DFT results

At the DFT-r2SCAN level, Mg2Ni3Bi (space group P63/mmc) shows a highest magnetic moment on any atom of 0.20 Bohr magnetons, a μ_0M_s of 0.00 T, an abs(P(E_F)) of 0.0 % and an energy gain of the FM state over the most stable alternative spin configuration of -1 meV per magnetic atom.
At the DFT-r2SCAN level, Ho₂NiPt₇ (space group Pmm2, No. 25) (remark: 4f moments left out) shows a highest magnetic moment on any atom of 1.28 Bohr magnetons, a μ_0M_s of 0.12 T, an abs(P(E_F)) of 14 % and an energy gain of the FM state over the most stable alternative spin configuration of 26 meV per magnetic atom.
According to r2SCAN+rVV10, Bi₂Fe₄O₉ (space group Pbam, No. 55) has a highest magnetic moment on any atom of 3.79 Bohr magnetons and a μ_0M_s of 0.00 T. Experimentally, it has an ordered moment of 3.73 μB (single crystal, for Fe, 15 K, single-crystal neutron diffraction).
At the r2SCAN+U level, LiCrV₂O₄ (space group P2/c, No. 13) shows a highest magnetic moment on any atom of 2.43 Bohr magnetons, a μ_0M_s of 0.00 T and an energy gain of the FM state over the most stable alternative spin configuration of -236 meV per magnetic atom.